Simulation summary

| crystal | space group | case | theory | remark | volume [Å³ per atom] | measured |
|---|---|---|---|---|---|---|
| C₃₀H₃₆Br₂N₂O₄ | P1̄, No. 2 | at 0.5 GPa | rVV10 | doubtful: the cell isn't fully relaxed | 8.9 | C30H36Br2N2O4 (P-1) at ambient pressure: volume 9.52 Å³/atom (153 K, diffraction) |
| BaZrPbO₅ | C2/c, No. 15 | - | PBEsol | - | 16.5 | - |
| HgCl₂ | Fm3̄m, No. 225 | - | HSE06+D3 | - | 23.6 | HgCl2 (Pnma): volume 27.37 Å³/atom (diffraction) |
| Pb₃Cd₂Se₅ | R3̄m, No. 166 | [112̄0] axis strained uniaxially by +2% | r2SCAN | - | 26.9 | - |
| MnSb | Cmcm, No. 63 | - | SevenNet-l3i5 (machine-learned potential) | - | 20.4 | MnSb (P63/mmc): volume 21.26 Å³/atom (diffraction) |
| Ti₃TaTl₂C₂ | P3m1, No. 156 | at 1.5 GPa | HSE06 | - | 15.0 | - |
| calcite-type InBO3 | R-3c | - | PET-OMat-S (machine-learned potential) | - | 10.9 | volume 10.36 Å³/atom (296 K, diffraction) |
| CdAl₂C | P6₃/mmc, No. 194 | - | r2SCAN+D4 | - | 14.2 | - |
| V₇Cu | I4/mmm, No. 139 | - | r2SCAN | - | 13.1 | - |
| FeRu5Si4 | P4/mmm | - | r2SCAN+rVV10 | not the ground state | 12.4 | - |
| Cd6LaSc | P4/mmm | +0.8% biaxial strain in the (001) plane | PBEsol | - | 22.3 | - |
| Sc₅PSe₄ | I4/m, No. 87 | - | r2SCAN | - | 20.2 | - |
| In₄Al₃NAs₆ | R3m, No. 160 | - | r2SCAN | - | 24.1 | - |
| GaSeS | P1, No. 1 | - | PBEsol | - | 22.8 | - |
| BaCrF₆ | Fm3̄m, No. 225 | - | PBEsol | - | 21.0 | BaCrF6 (R-3m): volume 13.83 Å³/atom (diffraction) |
| Ta₂Zn | Fmmm, No. 69 | - | PET-MAD-S 1.6 (machine-learned potential) | - | 16.7 | - |
| MoSn₃S₆Se₂ | C2/m, No. 12 | at 1 GPa | MACE-MPA-0 (machine-learned potential) | - | 23.6 | - |
| BaCuZnGe₂ | I4̄m2, No. 119 | - | r2SCAN | - | 20.7 | - |
| Cr₂B₃ | Cmcm, No. 63 | - | HSE06 | - | 7.6 | volume 8.10 Å³/atom (diffraction) |
| ordered Mg₀.₅Zn₀.₅Se | R3m, No. 160 | - | PET-MAD-S 1.6+D3(BJ) (machine-learned potential) | - | 24.1 | - |
| Ta₆WPd | I4/mmm, No. 139 | - | AM05 | - | 16.9 | - |
| SbP₃ | R3, No. 146 | - | PBEsol | - | 21.5 | - |
| Ba₄YBiO₈ | Cmmm, No. 65 | - | SevenNet-0 (machine-learned potential) | - | 18.6 | - |
| Pd2Cu2Ag3 | Cm | - | PET-OMAD-S (machine-learned potential) | - | 14.5 | - |